DFT results

Task: estimate the vdW-DF-cx result for O3Rb2Sn2 in R-3m, rhombohedral.
Answer: mean atomic volume 23.0 Å3/atom
As measured, it has a volume of 23.07 Å³/atom (diffraction).